DFT results

[DFT-HSE06] SnS2, 2D form: calculated direct band gap = 2.640 eV
[AM05] CdAl4O7 (space group C2/c), -1.2% uniaxial strain along [100]: calculated direct band gap = 3.118 eV
[GLLB-SC] MgZnO2 (space group Pmma, No. 51), (100) in-plane biaxial strain of -2%: calculated direct band gap = 4.503 eV [lab value: MgZnO2 (alloy, P63mc): band gap = 4.5 eV (film)]
[WC] AlBN2 (space group P-6m2, No. 187): calculated direct band gap = 2.320 eV